DFT results

Q: What does PBE+D3(BJ) give for InGa₂As₃ [P6₃mc, No. 186]?
A: The volume is 25.0 Å³ per atom.

Task: estimate the LDA result for NbW₂CN₂ [P6̄m2, No. 187] (+1.2% uniaxial strain along [0001]).
Answer: density of states within about 0.2 eV of the Fermi level 0.297 states/eV per atom, energy relative to the unstrained cell 3.384 meV/atom and uniaxial stress, positive in tension 9.027 GPa

Q: What does HSE06@PBE give for Ge8S2Se5Te [Pm]?
A: The calculated band gap is 1.05 eV.

Q: What does LDA give for SnCaHf₂O₆ [Amm2, No. 38]?
A: The hole mass (harmonic mean over directions) is 1.452 m_e.

Q: What does AM05 give for SrGaNO₂ [P4/mmm, No. 123]?
A: The density of states within about 0.2 eV of the Fermi level is 1.020 states/eV per atom.

Q: What does r²SCAN give for TiMoN2 [P4/mmm]?
A: The bulk modulus is 323 GPa.

In the lab, Sn3SSe5 (alloy, P-3m1) shows an optical gap of 1.41 eV (300 K, piezoreflectance).
Task: estimate the HSE result for Sn₃SSe₅ [P3m1, No. 156].
Answer: calculated smallest direct gap 1.476 eV

Task: estimate the GGA-PBE result for MgIn₂HfO₆ [P6̄m2, No. 187].
Answer: mean electron mass 0.71 electron masses

Task: estimate the GGA-PBEsol result for LaYCo2O6 [P-3m1] (remark: not the ground state).
Answer: volume 12.8 Å³ per atom

Task: estimate the GGA-PBEsol result for ordered Zr₀.₅Hf₀.₅S₂ [R3̄m, No. 166].
Answer: volume 18.3 Å³ per atom

Q: What does GGA-PBE give for ordered Hf₀.₂Ti₀.₈Se₂ [P3̄m1, No. 164] (+2.4% biaxial strain in the (0001) plane, other dimensions held)?
A: The density of states within about 0.4 eV of the Fermi level is 0.292 states/eV per atom.

Experimentally, unstrained CePtSi2 (Cmcm) has a volume of 18.99 Å³/atom (diffraction).
Q: What does CHGNet 0.3.0 (machine-learned potential) give for CePtSi₂ [Cmcm, No. 63] (-0.5% biaxial strain in the (100) plane)?
A: The volume is 18.7 Å³ per atom.

Q: What does GGA-PBEsol give for Si₈C₇Ge [Pm, No. 6]?
A: The density of states within about 0.4 eV of the Fermi level is 0.085 states/eV per atom.

Q: What does vdW-DF-cx give for a sheet of TiSe2 (-3% biaxial strain in its plane)?
A: The lowest optical phonon at the zone centre (negative if imaginary) is 131.6 cm⁻¹.

Q: What does GGA-PBEsol give for TaNb2N3 [Amm2] (+2% uniaxial strain along [100])?
A: The calculated band gap is 0.00 eV.

Task: estimate the PET-OMat-S+D3(BJ) (machine-learned potential) result for W₃MoS₂Se₆ [P3m1, No. 156] (-2.4% uniaxial strain along [11-20]).
Answer: volume 19.0 Å³ per atom

Task: estimate the GGA-PBE result for Mo7Ir3 [P3m1].
Answer: density of states within about 0.2 eV of the Fermi level 0.950 states/eV per atom

In the lab, Ti (fcc, Fm-3m) shows a = 4.02 Å (film, nanostructure, nanocrystalline, initial growth stage, ion-beam sputtered). In the lab, Ti (α, hexagonal, P63/mmc) shows a density of 4.5 g/cm³.
Task: estimate the GGA-PBEsol result for Ti [Fm3̄m, No. 225].
Answer: lattice constant a 4.054 Å, density 4.771 g/cm³, mean distance to the nearest neighbour 2.867 Å, shortest distance from Ti to its first shell of neighbours 2.867 Å and longest distance from Ti to its first shell of neighbours 2.867 Å

Task: estimate the SevenNet-0 (machine-learned potential) result for Ti₄Ru₂CN [P3̄m1, No. 164].
Answer: energy of formation -0.93 eV per atom

Task: estimate the GGA-PBE result for BaSrZr₂O₆ [Amm2, No. 38].
Answer: longest distance from O to its first shell of neighbours 2.130 Å

Q: What does GGA-PBEsol give for CoNiSi₂ [Pmm2, No. 25] (-0.5% uniaxial strain along [001])?
A: The longest distance from Co to its first shell of neighbours is 2.870 Å and the mean transverse strain is 0.148 %.

Q: What does LDA give for AgScO2 [R-3m]?
A: The lowest optical phonon at the zone centre (negative if imaginary) is -53.41 cm⁻¹.

Q: What does GGA-PBE give for YPb₂TaO₆ [Amm2, No. 38] (+3% uniaxial strain along [010]) (remark: without LO-TO splitting)?
A: The top optical phonon is 776 cm⁻¹.

Task: estimate the PBE0 result for Sn₂OF₂ [C2/m, No. 12].
Answer: calculated band gap 3.97 eV